Q: What does r2SCAN meta-GGA give for Ca2Li2SeTeF2 (space group P4mm)?
A: The mean atomic volume is 18.5 A^3/atom.

Task: estimate the DFT (PBEsol) result for Li2PdSb (space group F-43m, no. 216).
Answer: mean atomic volume 15.6 A^3/atom

Task: estimate the DFT-LDA result for BaCa3S4 (space group P4/mmm) (at 2 GPa).
Answer: mean atomic volume 23.6 A^3/atom

Task: estimate the WC result for sodium antimony disulfide (space group Pm, no. 6).
Answer: mean atomic volume 23.1 A^3/atom
Measurements on NaSbS2 (P-1) find a volume of 23.95 Å³/atom (diffraction).

Task: estimate the DFT (PBEsol) result for AgNiP (space group P4/nmm, no. 129).
Answer: mean atomic volume 13.8 A^3/atom

Q: What does r2SCAN meta-GGA give for Sr2Y2AgAuSe6 (space group Amm2, no. 38)?
A: The mean atomic volume is 25.7 A^3/atom.

Q: What does PET-OMAD-S (machine-learned potential) give for Hf5TiS6 (space group P-62m, no. 189) (+1% (0001) biaxial strain)?
A: The mean atomic volume is 16.5 A^3/atom.

Q: What does HSE06 hybrid DFT give for WNb2Mo5 (space group I4/mmm)?
A: The mean atomic volume is 16.0 A^3/atom.